First-principles data

tetragonal Zr4CoAu intermetallic (I422), [100], [001] shear strain component = +3.6% by PBE => density of states N(E) averaged over approximately E_F ± 0.2 eV 1.276 states/eV per atom, strain energy per atom 1.875 meV per atom, τ_shear 0.852 GPa
inverse perovskite Ba3PbO by PBEsol => length of lattice vector a 5.411 Å, mass density 6.658 g cm⁻³, mean nearest-neighbor separation 2.930 Å; vs experiment: a = 5.489 Å (single crystal, 295 K, single-crystal X-ray diffraction)